First-principles data

Within MACE-MPA-0 (machine-learned potential), CuIr2 (space group P2/m) (remark: without LO-TO splitting) is found to have a highest zone-center phonon frequency of 200 cm-1.
Pt3NbTa (space group P4mm) was studied in r2SCAN, where its density of states within about 0.2 eV of the Fermi level equals 0.502 states/eV per atom.
Within r2SCAN, BiSc2LiO6 (space group R3) (R3 ordered phase, 12% dissimilar pairs) is found to have a volume of 12.3 Å³/atom.
Within Hartree-Fock, RbCrS2O8 (space group P-3) is found to have a calculated band gap of 16.50 eV.
FeNiAs (space group P-62m) was studied in BEEF-vdW (remark: not the ground state), where its density of states within about 0.2 eV of the Fermi level equals 0.934 states/eV per atom, its spin polarisation near the Fermi level equals -41.50 % and its largest spin moment on one atom equals 2.307 μB.
Within HSE06, In2NiAg3Au2 (space group Amm2) is found to have a calculated band gap of 0.00 eV.
HfAl2MgO6 (space group R3) was studied in SevenNet-l3i5 (machine-learned potential), where its formation energy equals -3.06 eV/atom.
CrBaS2 (space group P4/nmm) (-3% biaxial strain parallel to (001)) was studied in PBEsol, where its energy relative to the unstrained cell equals 23.29 meV/atom and its mean in-plane stress, positive in tension equals -5.542 GPa.
Within optPBE-vdW, Ru2LaSi (space group Cmcm) (at a pressure of 16 GPa) is found to have a volume of 17.6 Å³/atom.
VNbY2O8 (space group I-4m2) (+0.5% biaxial strain parallel to (110)) was studied in PBEsol, where its energy relative to the unstrained cell equals 0.344 meV/atom and its mean in-plane stress, positive in tension equals 0.892 GPa.
AlAsSiS (space group P3m1) was studied in PET-OMAD-S+D3(BJ) (machine-learned potential) (remark: doubtful: it relaxed to a cell whose proportions differ from the given one's by over 8%), where its formation energy equals -0.47 eV/atom.
CoIr4Ta3 (space group P4/mmm) was studied in PBEsol+SOC, where its net magnetic moment equals 0.30 μB/atom.
scheelite-type BaMoO4 (space group I41/a) (-1.5% biaxial strain in the (001) plane) was studied in rSCAN, where its calculated smallest direct gap equals 4.614 eV. In experiments on unstrained BaMoO4 (scheelite, I41/a), the optical gap is 4.5 eV (powder, ball-milled 5 h at 500 rpm, crystallite size 24 nm, UV-Vis absorption).
Within MS1, MgLa2CrO6 (space group R-3) is found to have a reflectance at 589 nm of 15.25 %, a refractive index at 589 nm of 2.245, an extinction coefficient at 589 nm of 0.257, a refractive index at 193 nm of 2.278 and an extinction coefficient at 193 nm of 1.251.
IrY3 (space group Cmcm) was studied in r2SCAN, where its volume equals 27.2 Å³/atom.
BaVAsO6 (space group P312) was studied in PET-MAD-S 1.6 (machine-learned potential), where its volume equals 13.7 Å³/atom.
Within HSE06, VAg3Se4 (space group Imm2) is found to have a largest spin moment on one atom of 1.012 μB.
C18H12F4 (space group P-1) was studied in LDA (remark: doubtful), where its mean electron effective mass equals 1.85 m_e.
Ga7As4Sb3 (space group R3) was studied in PBEsol0, where its calculated smallest direct gap equals 1.824 eV.
Within r2SCAN, CrHfCa3O7 (space group I4mm) is found to have a formation energy of -3.09 eV/atom.
IrKSe2 (space group R-3m) (lattice fixed to that of KIrS2) was studied in r2SCAN, where its mean electron effective mass equals 0.33 m_e.
Sn2NbSSe5 (space group P3m1) (at a pressure of 6 GPa) was studied in rev-vdW-DF2, where its volume equals 21.5 Å³/atom.
Within PBEsol, CuAlBaS3 (space group Cmcm) is found to have a volume of 19.4 Å³/atom.
InAgSe2 (space group Fd-3m) was studied in PBEsol, where its volume equals 21.7 Å³/atom. As measured, InAgSe2 (I-42d) has a volume of 27.27 Å³/atom (diffraction).
Within r2SCAN, Li6Si (space group R-3m) is found to have a formation energy of -0.16 eV/atom.
ScYCs2Te4 (space group P-3m1) was studied in rSCAN, where its calculated smallest direct gap equals 1.772 eV.
SeOF2 (space group Pca21) was studied in SevenNet-0+D3(BJ) (machine-learned potential), where its volume equals 15.4 Å³/atom. When it is measured, the volume is 16.44 Å³/atom (diffraction).
Al4MgSr (space group F-43m) was studied in r2SCAN (remark: without LO-TO splitting), where its highest zone-center phonon frequency equals 339 cm-1.
CrLaO3 (space group R-3c) (-1.5% biaxial strain parallel to (10-10)) was studied in PBEsol, where its largest spin moment on one atom equals 2.509 μB, its energy relative to the unstrained cell equals 5.391 meV/atom and its mean in-plane stress, positive in tension equals -4.965 GPa. Measurements on unstrained CrLaO3 (Pnma) find an ordered moment of 2.49 μB (powder, for Cr, neutron diffraction).
TiLi4S4 (space group I-42m) was studied in r2SCAN, where its mean electron effective mass equals 1.21 m_e.
Within HSE06, orthorhombic NiSi (space group Pnma) (shear strain of +5.4% between the [001] and [100] directions) is found to have a calculated band gap of 0.00 eV. Experiment gives unstrained NiSi (Pnma) a band gap of 0 eV (a metal, no gap).
Within MACE-MPA-0 (machine-learned potential), CoTa5 (space group P4/mmm) (remark: without LO-TO splitting) is found to have a highest zone-center phonon frequency of 163 cm-1.